Within AM05, full-Heusler TiFe₂Sn is found to have a density of states within about 0.2 eV of the Fermi energy of 0.279 states/eV per atom and a mean Fermi speed of 1.549 10⁵ m/s.
Within PET-MAD-S 1.6 (machine-learned potential), copper indium telluride [P4/mmm] is found to have a structural energy difference relative to the I-42d form of 277.8 meV/atom.
Zr₃Ti₅Si₈ (zirconium titanium silicide) [Pmm2] (under an applied pressure of 6 GPa) was studied in GGA-PBE, where its a equals 3.685 angstrom, its length of lattice vector b equals 7.524 angstrom, its c-axis length equals 8.877 angstrom, its mass density equals 4.977 g/cm3, its nearest-neighbor distance averaged over all atoms equals 2.633 angstrom and its min. Si–1NN distance equals 2.583 angstrom.
Within PET-OMat-S+D3(BJ) (machine-learned potential), LaScBr₄Cl₂ [Pm] is found to have a volume per atom of 28.6 Å³ per atom.
NaLiTaNbO₆ [R3] was studied in r2SCAN+rVV10, where its volume per atom equals 11.2 Å³ per atom.
hexagonal cadmium telluride [P6₃mc] was studied in Stillinger-Weber (force field), where its volume per atom equals 34.0 Å³ per atom. Experiment gives CdTe (F-43m) a volume of 34.01 Å³/atom (diffraction).
dhcp aluminum (+3% biaxial (0001) strain at constant perpendicular cell length) was studied in GGA-PBE (remark: without LO-TO splitting), where its maximum zone-center phonon frequency (no LO-TO splitting) equals 294 1/cm.
Within GGA-PBE, silver niobium oxide [R3c] is found to have a structural energy difference relative to the Pm-3m form of -28.65 meV/atom.
Within GW (G₀W₀@PBE), Al₂PSb [P-4m2] is found to have a calculated Eg^dir of 1.238 eV.
Within GGA-PBE, Co2Pt2GaGe [P-6m2] (remark: doubtful: it includes the strain energy of another functional's geometry) is found to have a ΔEf of -0.18 eV/atom.
ScGe₂SbTe₅ [P3m1] (-3% biaxial (0001) strain at constant perpendicular cell length) was studied in rev-vdW-DF2, where its nearest-neighbor distance averaged over all atoms equals 2.887 angstrom, its min. Sb–1NN distance equals 2.937 angstrom and its distance from Sb to its farthest first-shell neighbor equals 3.220 angstrom.
Within CHGNet 0.3.0 (machine-learned potential), SnGe₉ (tin germanide) [Imm2] (under uniaxial strain of +2.25% in the [100] direction) is found to have an E(ε) − E(0) of 0.640 meV/atom and a σ (uniaxial, tension positive) of 0.349 GPa.
Within PET-OMat-S (machine-learned potential), Mn3Co3Ni2N2 [P-4m2] is found to have a frequency of the lowest Γ-point optical mode (negative values denote imaginary frequencies) of 103.6 1/cm.
Fe₃Pt₂Ni₅ intermetallic [C2/m] ((001) plane strained biaxially by +3%) was studied in DFT-LDA, where its density of states within about 0.2 eV of the Fermi energy equals 1.229 states/eV per atom, its near-EF spin polarization equals -67.58 % and its maximum local spin moment equals 2.861 μ_B.
Within DFT-LDA, beta-Cu2HgI4 [I-42m] is found to have a volume per atom of 29.2 Å³ per atom. Measurements on it find a volume of 32.45 Å³/atom (diffraction).
LiCuBr₂ (lithium copper bromide) [P-4m2] ((001) plane strained biaxially by +1.5%) was studied in PBE+D3 (remark: doubtful: it relaxed to a cell whose proportions differ from the given one's by over 8%), where its E(ε) − E(0) equals 0.348 meV/atom and its mean biaxial stress (tension positive) equals 0.138 GPa.
Within RPBE, B3 aluminium phosphide ((001) plane strained biaxially by +0.75%) is found to have a frequency of the lowest Γ-point optical mode (negative values denote imaginary frequencies) of 415.4 1/cm, a mean electronic dielectric constant ε∞ of 8.024, a zero-frequency electronic refractive index (directional average) of 2.833 and a Δn (ne − no) of -0.014. Experiment gives unstrained AlP (sphalerite, F-43m) an electronic permittivity of 7.5 (derived from refractive index measurements). Experiment gives unstrained AlP (zincblende, F-43m) a refractive index of 3 (298 K).
Si2GeO6 [C2] was studied in GGA-PBE (remark: doubtful), where its mh* (harmonic average over directions) equals 3.571 m0.
Within HSE03, BST50 [P4/mmm] is found to have a calculated Eg^dir of 3.254 eV. In experiments on BaSrTi2O6 (alloy, Pm-3m), the smallest direct gap is 3.96 eV (film, optical transmittance).
monoclinic Fe3Se4 [C2/m] (spins ferromagnetic) was studied in HSE, where its maximum local spin moment equals 3.146 μ_B. Measurements on Fe3Se4 (monoclinic Cr3S4 type, C2/m) find an ordered moment of 2.89 μB (powder, for Fe, 4.2 K, neutron diffraction).
Within r2SCAN+D3(BJ), germanium(IV) sulfide [Ibam] (+2.4% biaxial (001) strain at constant perpendicular cell length) is found to have a nearest-neighbor distance averaged over all atoms of 2.228 angstrom, a min. Ge–1NN distance of 2.228 angstrom and a distance from Ge to its farthest first-shell neighbor of 2.228 angstrom.
SrZrCo4As4 [C2/m] (spins alternating (110) planes) was studied in GGA-PBEsol, where its mass density equals 7.788 g/cm3 and its nearest-neighbor distance averaged over all atoms equals 2.413 angstrom.
Within MACE-MPA-0+D3(BJ) (machine-learned potential), α-quartz silicon dioxide [P3₂21] is found to have a structural energy difference relative to the P6222 form of -14.20 meV/atom.
CoNi3Ge2Si2 [Pm] (+4.5% biaxial strain in the (001) plane) was studied in GGA-PBEsol, where its density of states within about 0.2 eV of the Fermi energy equals 0.350 states/eV per atom, its E(ε) − E(0) equals 38.97 meV/atom and its mean biaxial stress (tension positive) equals 9.923 GPa.
Within DFT-LDA, rock-salt calcium sulphide (under an applied pressure of 0.5 GPa) is found to have an electron effective mass of 0.39 m0.
PrBiTe₂Cl₂ [P4mm] (under uniaxial strain of +1% in the [110] direction) was studied in PBE+D3(BJ), where its net magnetization equals 0.33 Bohr magnetons per atom.
Within GGA-PBEsol, Cu₂GaVSe₄ (copper gallium vanadium selenide) [I-4] (remark: doubtful: the gap is so narrow that the bands may be inverted) is found to have an electron effective mass of 1.38 m0.
Within GGA-PBEsol, TiCoPtCu intermetallic [Pmmm] is found to have a ΔEf of -0.49 eV/atom.
cubic dititanium carbide ((110) plane strained biaxially by -1.6%) was studied in GGA-PBEsol, where its density of states within about 0.4 eV of the Fermi energy equals 0.530 states/eV per atom, its E(ε) − E(0) equals 6.970 meV/atom and its mean biaxial stress (tension positive) equals -5.299 GPa.
FeNi₃Ge₂O₈ [P2₁/c] was studied in r²SCAN, where its net magnetization equals 0.00 Bohr magnetons per atom.
Within revPBE, Sr₂TiSnO₆ (strontium titanium tin oxide) [P4/mmm] is found to have a volume per atom of 13.4 Å³ per atom.
Within PBE+D3(BJ), CdHgCl₂Br₂ [P2₁/m] is found to have an a of 6.841 angstrom, a length of lattice vector b of 3.970 angstrom, a c-axis length of 12.43 angstrom, a mass density of 5.426 g/cm3, a nearest-neighbor distance averaged over all atoms of 2.718 angstrom and a conventional unit-cell parameter β of 99.63 °.